Computed values

CoNb6 [I4/mmm] (+0.75% uniaxial strain along [001]) was studied in DFT-PBEsol, where its average volume per atom equals 16 A^3/atom. Within DFT-HSE06, rhombohedral AgYS₂ [R3m] is found to have an electron effective mass m* of 0.59 m0. C14 YOs₂ [P6₃/mmc] (+3.6% (0001) biaxial strain, out-of-plane dimension fixed) was studied in PET-OMAD-S (machine-learned potential), where its E_strained − E_unstrained equals 60.44 meV/atom and its mean in-plane stress σ∥ (positive = tensile) equals 14.18 GPa. trigonal YZrSbO₆ [P312] was studied in MACE-MPA-0 (machine-learned potential), where its average volume per atom equals 14 A^3/atom. trigonal BaCo₂F₆ [P3̄1m] was studied in TASK, where its net magnetic moment μ equals 0.7 Bohr magnetons per atom. NbPt [Pmma] was studied in DFT-r2SCAN, where its distance from Pt to its farthest first-shell neighbor equals 2.899 Å. Within DFT-PBEsol, rhombohedral CdCr₂SnO₆ [R3] is found to have an elastic constant C44 of 85.63 GPa, a largest local spin magnetic moment μ_spin of 2.534 μ_B, a VRH Poisson's ratio of 0.311, a longitudinal wave velocity of the polycrystalline aggregate of 6.658 km s⁻¹, a transverse elastic wave velocity in the polycrystal of 3.484 km s⁻¹ and a θD^el of 523.3 K. Sc6Mn3AlGa2C3 [C2/m] was studied in DFT-r2SCAN, where its average volume per atom equals 15 A^3/atom. Within DFT-PBEsol, tetragonal Hf₄PtPd [P4/mmm] (-1.5% (001) biaxial strain) is found to have a D(E) averaged from about 0.2 eV below to about 0.2 eV above EF of 0.561 states/eV per atom, an E_strained − E_unstrained of 4.820 meV/atom and a mean in-plane stress σ∥ (positive = tensile) of -2.591 GPa. Within DFT-r2SCAN, rhombohedral BaCdPCl [R3m] (cell parameters taken from BaSrPCl) is found to have an elastic constant C33 of 4.83 GPa, an elastic constant C44 of 1.45 GPa and a VRH Poisson's ratio of 0.216. Within r2SCAN+SOC, tetragonal Ta₃Nb₃In₂ [I4mm] is found to have a D(E) averaged from about 0.2 eV below to about 0.2 eV above EF of 0.560 states/eV per atom. Within rVV10, trigonal Re₂Pt₂Se₅Te₃ [P3m1] is found to have a mass density of 8.988 g cm⁻³, a mean nearest-neighbour distance of 2.635 Å, a unit-cell edge length a of 3.813 Å, a unit-cell parameter c of 22.60 Å and an average distance from the Re site to its 6 nearest neighbors of 2.677 Å. S [C2/c] (-0.75% biaxial strain in the (100) plane) was studied in HSE06+D3, where its theoretical energy gap equals 3.2 eV. In experiments on unstrained S (native sulfur, Fddd), the band gap is 2.6 eV (approximate). Within SOGGA11-X, CaCr2S4 [P2/m] (spins up-up-down) is found to have a theoretical energy gap of 3.8 eV. Within DFT-r2SCAN, tetragonal Ni₉AlSn₂ [P4/mmm] is found to have a unit-cell edge length a of 3.657 Å, a unit-cell parameter c of 10.80 Å, a mass density of 9.118 g cm⁻³ and a mean nearest-neighbour distance of 2.529 Å. tetragonal CoPd₄Ni₂Ag [P4mm] was studied in DFT-HSE06 (remark: doubtful: it includes the strain energy of another functional's geometry), where its formation energy equals -0.2 eV atom⁻¹. Within WC, Y3Ni2MnAl3 [P-62m] (-2.25% biaxial strain in the (0001) plane) is found to have a D(E) averaged from about 0.2 eV below to about 0.2 eV above EF of 0.740 states/eV per atom, a near-EF spin polarization of 5.30 % and a largest local spin magnetic moment μ_spin of 2.418 μ_B. triclinic C₁₀H₆S₂ [P1̄] was studied in M05-2X, where its theoretical energy gap equals 5.8 eV. Within PET-MAD-S 1.6+D3(BJ) (machine-learned potential), triclinic C₁₀H₁₄MgN₄O₈ [P1̄] (pressurized to 3 GPa) is found to have an average volume per atom of 8 A^3/atom. As measured, C10H14MgN4O8 (P-1) at ambient pressure has a volume of 9.69 Å³/atom (293 K, diffraction). Nb6Zn7 [R-3m] was studied in DFT-r2SCAN, where its D(E) averaged from about 0.4 eV below to about 0.4 eV above EF equals 0.604 states/eV per atom. monoclinic V₄PbSiN₂ [P2/m] was studied in rev-vdW-DF2 (remark: doubtful: it includes the strain energy of another functional's geometry), where its formation energy equals -0.6 eV atom⁻¹. Within MACE-MPA-0 (machine-learned potential), orthorhombic Sc₄S₂SeTe₃ [Imm2] is found to have an average volume per atom of 24 A^3/atom. trigonal HfZr₃STe₇ [P3m1] (pressurized to 6 GPa) was studied in r2SCAN+D3(BJ), where its unit-cell edge length a equals 3.789 Å, its unit-cell parameter c equals 24.87 Å, its mass density equals 7.398 g cm⁻³, its mean nearest-neighbour distance equals 2.789 Å, its minimum first-shell coordination distance d_min of S equals 2.539 Å and its distance from S to its farthest first-shell neighbor equals 2.539 Å. Within v2-sregTM, tetragonal LaSc₃Co₄Ge₂Si₂ [I4mm] is found to have a D(E) averaged from about 0.4 eV below to about 0.4 eV above EF of 0.726 states/eV per atom. orthorhombic CrIrTe [Cmcm] was studied in r2SCAN+D3(BJ), where its reflectance R at λ = 589 nm equals 55.32 %, its 589 nm refractive index equals 4.907, its 589 nm extinction coefficient equals 3.006, its 193 nm refractive index equals 1.531 and its 193 nm extinction coefficient equals 1.883. Within r2SCAN+D3(BJ), monoclinic C₂H₁₂Ga₂N₂ [P2₁/c] (pressurized to 2 GPa) is found to have an average volume per atom of 8 A^3/atom. tetragonal MoCr₈ [I4/mmm] was studied in PET-OMat-S (machine-learned potential), where its Hill shear modulus equals 112.8 GPa, its E_VRH equals 286.3 GPa, its elastic constant C11 equals 406.9 GPa, its elastic constant C12 equals 105.9 GPa, its elastic constant C13 equals 108.0 GPa and its elastic constant C33 equals 406.5 GPa. Within MS-PBEl, tetragonal Zr₂GePTe₂ [P4̄m2] is found to have a theoretical energy gap of 0.0 eV. monoclinic RhIn [C2/m] was studied in mBEEF (remark: doubtful: it includes the strain energy of another functional's geometry), where its formation energy equals -0.3 eV atom⁻¹. Within SCAN+rVV10, monoclinic ZnHgSe₂ [P2₁/m] (cell parameters taken from ZnHgS₂) is found to have a theoretical energy gap of 0.6 eV. hexagonal BiF₃ (bismuth trifluoride) [P6₃/mmc] (pressurized to 5 GPa) was studied in DFT-HSE06, where its average volume per atom equals 12 A^3/atom. In the lab, BiF3 (Fm-3m) at ambient pressure shows a volume of 12.09 Å³/atom (295 K, diffraction). trigonal La₂Y₃LuO₉ [P3m1] (under uniaxial strain of -3.6% in the [0001] direction) was studied in HSE06@PBE, where its theoretical minimum direct band gap equals 5.613 eV.